{"compound": "Tl3Th", "space_group": "Pm-3m", "method": "r2SCAN meta-GGA", "volume [Å³ per atom]": 28}
{"compound": "CuTiSb (11-20)", "space_group": "P6_3/mmc", "system": "film thickness 9.0 Å", "method": "WC", "work function [eV]": 4.3}
{"compound": "ordered Sn0.25Ge0.625Si0.125", "space_group": "I-4", "system": "substitutional boron impurity at the silicon site (B_Si), sublattice concentration 1/4", "method": "DFT (PBEsol)", "unit-cell edge length a [Å]": 5.807, "c [Å]": 11.57, "avg. dopant–NN distance (4 neighbors) [Å]": 2.131, "change in cell volume per atom [%]": -2.871}
{"compound": "W2MoSi6", "space_group": "C2/m", "system": "neutral Si vacancy (next to 3 Mo, 5 Si and 2 W), 27-atom cell, from the pure elements", "method": "DFT (PBE)", "energy of formation [eV]": 2.6}
{"compound": "Al2NP", "space_group": "R3m", "system": "(11-20) surface, 5.2 Å film", "method": "HSE06 hybrid DFT", "EA [eV]": 4.1}
{"compound": "Bi2Se (10-10)", "space_group": "P-3m1", "system": "film thickness 3.6 Å", "method": "r2SCAN+D3(BJ)-ATM", "calculated VBM–CBM gap [eV]": 0.0}
{"compound": "ordered Hf0.5Zr0.5S2", "space_group": "C2/m", "system": "freestanding sheet, 1L", "method": "HSE06 hybrid DFT", "calculated minimum direct band gap [eV]": 1.941}
{"compound": "pyrite-type AuSb2 (001)", "system": "film thickness 13.3 Å", "method": "DFT (PBEsol)", "⟨dNN⟩ [Å]": 2.730, "distance between the top and bottom atomic planes of the slab [Å]": 11.55, "shortest interatomic distance d_min [Å]": 2.707}
{"compound": "GaInAsSb", "space_group": "R3m", "system": "(11-20) surface, 4.4 Å film", "method": "DFT (PBEsol)", "γ_surf [J/m2]": 0.4}
{"compound": "ordered Cd0.5Hg0.5Te (110)", "space_group": "Pmc2_1", "system": "film thickness 4.0 Å", "method": "DFT (PBEsol)", "ionization energy [eV]": 5.2}
{"compound": "VSi2", "space_group": "P3_112", "system": "substitutional arsenic impurity at the silicon site (As_Si), sublattice concentration 1/18", "method": "r2SCAN+SOC", "N(E) within ~0.4 eV of EF [states/eV per atom]": 0.441}
{"compound": "Pt (001)", "system": "film thickness 15.9 Å", "method": "DFT (PBE)", "N(E) within ~0.2 eV of EF [states/eV per atom]": 1.984}
{"compound": "ordered W0.5Mo0.5Si2", "space_group": "C2/m", "method": "DFT-LDA", "remark": "doubtful: it includes the strain energy of another functional's geometry", "E_form [eV/atom]": -0.5}
{"compound": "Ta3N5", "space_group": "Cmcm", "system": "(001) surface, 10.3 Å film", "method": "PW91", "calculated VBM–CBM gap [eV]": 1.1}
{"compound": "ordered Sn0.5Ge0.5 (11-20)", "space_group": "P3m1", "system": "H-passivated thin film, t = 4.3 Å", "method": "DFT-LDA", "EA [eV]": 3.7}
{"compound": "PdNa2C2", "space_group": "P-3m1", "system": "neutral palladium antisite on the sodium site (Pd_Na), -2% biaxial strain in the (0001) plane of the ordered structure, 30-atom supercell", "measured": "undoped PdNa2C2 (P-3m1): smallest direct gap = 2.09 eV (powder, diffuse reflectance)", "method": "optB86b-vdW", "calculated widest gap in the density of states around EF [eV]": 0.483, "calculated HOMO-LUMO energy gap ΔEHL [eV]": 0.000}
{"compound": "marcasite FeTe2", "method": "rSCAN", "N(E) within ~0.4 eV of EF [states/eV per atom]": 0.129}
{"compound": "SnGeS4", "space_group": "I41/a", "system": "sheet, 3 layers", "method": "r2SCAN+D3(BJ)", "ionization energy [eV]": 6.1}
{"compound": "Ti3SSe5", "system": "freestanding sheet", "method": "PET-OMAD-S (machine-learned potential)", "E_form [eV/atom]": -1.0}
{"compound": "δ1-MoN", "measured": "MoN (P63mc): volume = 10.01 Å³/atom (diffraction)", "method": "SevenNet-l3i5 (machine-learned potential)", "volume [Å³ per atom]": 10}
{"compound": "Al2B3P5", "space_group": "Cm", "method": "HSE06@PBE", "calculated VBM–CBM gap [eV]": 1.3}
{"compound": "SnPb4Te2S3", "space_group": "C2/m", "method": "DFT (PBEsol)", "remark": "doubtful: the gap is so narrow that the bands may be inverted", "hole effective mass (harmonic mean over directions) [mₑ]": 0.094}
{"compound": "ordered Ta0.75Nb0.25C", "space_group": "Pm-3m", "system": "neutral carbon vacancy (V_C) (next to 6 Ta), cell size N_atoms = 32", "method": "DFT (PBE)", "remark": "doubtful: the k-mesh, or the interpolation on it, may be too coarse", "N(E) within ~0.4 eV of EF [states/eV per atom]": 0.355}
{"compound": "Mo3Ta3N4 (110)", "space_group": "P4mm", "system": "film thickness 8.5 Å", "method": "r2SCAN+rVV10", "remark": "doubtful: it includes the strain energy of another functional's geometry", "γ_surf [J/m2]": 2.6}
{"compound": "ordered Ga0.25Al0.75As", "space_group": "Amm2", "method": "r2SCAN meta-GGA", "unit-cell edge length a [Å]": 4.016, "unit cell dimension b [Å]": 8.028, "c [Å]": 11.34}
{"compound": "Cd2Sb2O7", "space_group": "Fd-3m", "system": "neutral Sb vacancy, 44-atom cell, from the pure elements", "method": "PBEsol+D3(BJ)", "remark": "doubtful: it includes the strain energy of another functional's geometry", "energy of formation [eV]": 11.5}
{"compound": "Mo3TiN2 (010)", "space_group": "Imm2", "system": "film thickness 8.4 Å", "method": "r2SCAN meta-GGA", "γ_surf [J/m2]": 2.0}
{"compound": "R8 Ge", "space_group": "R-3", "system": "Ga substituting for Ge (site 1 of 2), 1 in 32", "method": "DFT (PBEsol)", "N(E) within ~0.4 eV of EF [states/eV per atom]": 0.157}
{"compound": "zinc-blende CdS", "space_group": "F-43m", "system": "(110) surface, 10.3 Å film", "measured": "CdS (P63mc): electron affinity = 4.5 eV", "method": "r2SCAN meta-GGA", "EA [eV]": 4.2}
{"compound": "Zr3SiO8", "space_group": "Cmmm", "system": "Bi substituting for Zr (site 2 of 2), 1 in 6", "method": "optB88-vdW", "remark": "doubtful", "total spin magnetic moment of the cell [μB]": 0.333, "highest spin magnetic moment among all atomic sites [μB]": 0.064}
{"compound": "PbSnSTe", "space_group": "R3m", "system": "(11-20) surface, 4.4 Å film", "method": "DFT (PBE)", "γ_surf [J/m2]": 0.1}
{"compound": "GeBi2Te4", "space_group": "R-3m", "system": "freestanding sheet, 1L", "method": "DFT-LDA", "energy of cleavage [J/m2]": 0.4}